First-principles data

ZnRh$_2$Se$_4$ (Fd$\bar{3}$m)
functional: r²SCAN
V/N: 20 Å³/atom

CsTbS$_2$ (R$\bar{3}$m)
functional: r2SCAN+rVV10
V/N: 29 Å³/atom

La$_3$TiAs$_5$ (P6$_3$/mcm)
functional: r²SCAN
V/N: 23 Å³/atom

MgMnGa$_4$Se$_8$ (P$\bar{4}$)
functional: r2SCAN+rVV10
V/N: 25 Å³/atom

AgPN$_2$ (I$\bar{4}$2d)
functional: r²SCAN
V/N: 11 Å³/atom

In$_2$Sn$_2$O$_7$ (Fd$\bar{3}$m)
functional: r²SCAN
V/N: 12 Å³/atom

La$_6$MgGe$_2$S$_{14}$ (P3)
functional: r²SCAN
V/N: 24 Å³/atom

PbBiO(PO$_4$) (P$\bar{1}$)
functional: r²SCAN
V/N: 15 Å³/atom

Ba$_3$Ru$_2$IrO$_9$ (R$\bar{3}$m)
functional: r²SCAN
V/N: 14 Å³/atom

LiLa$_2$SbO$_6$ (P2$_1$/c)
functional: r²SCAN
V/N: 13 Å³/atom
observed: volume 12.81 Å³/atom (diffraction)

Sr2FeMoO6 (C2/m)
functional: r2SCAN+U
V/N: 12 Å³/atom
observed: Sr2FeMoO6 (I4/mmm): volume 12.28 Å³/atom (diffraction)

LiTiTe2 (P-3m1)
functional: r²SCAN
V/N: 24 Å³/atom

α-Hg2MoO4 (C2/c)
functional: r2SCAN+rVV10
V/N: 16 Å³/atom

KSmPdO$_3$ (C2/m)
functional: r²SCAN
V/N: 15 Å³/atom
observed: volume 15.23 Å³/atom (294 K, diffraction)

LiSr$_2$SiO$_4$F (P2$_1$/m)
functional: r²SCAN
V/N: 13 Å³/atom

CaPd(BO$_3$)$_2$ (R$\bar{3}$)
functional: r²SCAN
V/N: 11 Å³/atom

Sr4ScMoO8 (P2/m)
functional: r2SCAN+U
V/N: 14 Å³/atom

Sr$_5$Cr$_3$O$_{12}$F (P2$_1$)
functional: r2SCAN+U
V/N: 15 Å³/atom

MgMnSi2O6 (C2/c)
functional: r2SCAN+U
V/N: 11 Å³/atom

GdMoO4Cl (C2/m)
functional: r²SCAN
V/N: 18 Å³/atom

LiSm$_2$IrO$_6$ (P2$_1$/c)
functional: r²SCAN
V/N: 12 Å³/atom
observed: volume 11.79 Å³/atom (diffraction)

BaLa$_2$Se$_4$ (I$\bar{4}$2d)
functional: r2SCAN+rVV10
V/N: 28 Å³/atom

Ca$_2$RhNbO$_6$ (P2$_1$/c)
functional: r²SCAN
V/N: 12 Å³/atom

SrCaMgSbAs (Cmc2$_1$)
functional: r2SCAN+rVV10
V/N: 29 Å³/atom